Computed values

Compound; Space group; Case; Theory; Calculated lowest direct band-gap energy E_dir [eV]; expt.
Sr₂TiSnO₆; No. 87; -; PBE0; 5.361; -
Bi₃V₃N₈; No. 6; uniaxial strain ∥ [100]: -0.8%; r2SCAN+D3(BJ); 0.889; -
Zr3N2O3; Cmc21; +0.75% biaxial strain in the (001) plane; PBE; 2.850; -
BiAsSe₂Te; -; two-dimensional structure; HSE06@PBE; 1.645; -
Ca2TeSe; P4mm; P4mm order with 33% unlike pairs; HSE06; 2.299; -
tin(IV) oxide; No. 154; -; PBE+U; 1.627; SnO2 (P42/mnm): band gap = 3.6 eV (n-type)
silicon(IV) oxide; No. 181; +1.5% (0001) biaxial strain; WC; 6.252; unstrained SiO2 (P42/mnm): optical gap = 8.75 eV (single crystal, 290 K, optical absorption threshold)
silver metaniobate; No. 63; -; PBE; 0.941; AgNbO3 (Pbcm): band gap = 2.8 eV (polycrystal, UV-vis absorption)
příbramite (copper antimony diselenide); No. 62; -; HSE06+D3(BJ); 1.313; -
β-trisilicon tetranitride; No. 176; -1.2% (0001) biaxial strain; PBEsol; 4.260; unstrained Si3N4 (Fd-3m): band gap = 4.85 eV (powder, soft X-ray emission and absorption)
LiBiO3; R-3c; -; PBE; 0.656; LiBiO3 (Pccn): optical gap = 1.63 eV (diffuse reflectance)
ordered Cs₀.₅Rb₀.₅MgBr₃; No. 187; lattice parameters set to CsRbMg₂Cl₆ values; HSE06@PBE; 5.396; -